First-principles data

CaPbZr2S6 (Pmm2) | r2SCAN (remark: doubtful: it relaxed to a cell whose proportions differ from the given one's by over 8%) | volume 26.7 Å³ per atom
Co2V4O13 (C2/m) | PBE+U | volume 12.6 Å³ per atom
BiSbSeTe₂ (C2/m, no. 12), (100)-plane biaxial strain: +0.8% | PET-OMAD-S+D3(BJ) (machine-learned potential) | volume 29.1 Å³ per atom
YScAl₄N₆ (Cm, no. 8) | r2SCAN | volume 12.0 Å³ per atom
InGa2AlO6 (R3) | MACE-MPA-0 (machine-learned potential) | volume 10.3 Å³ per atom
LaAgSn2O6 (P4/mmm), at 8 GPa | PBE (remark: doubtful) | volume 13.0 Å³ per atom
Nb₄VC₅ (R3̄m, no. 166), external pressure of 4 GPa | PBEsol | volume 10.4 Å³ per atom
platinum disulfide (P3̄m1, no. 164), uniaxial strain ε = -1% along [112̄0] | MACE-MPA-0+D3(BJ) (machine-learned potential) (remark: doubtful: it relaxed to a cell whose proportions differ from the given one's by over 8%) | volume 18.3 Å³ per atom; vs measured: unstrained PtS2 (P-3m1): volume = 18.26 Å³/atom (diffraction)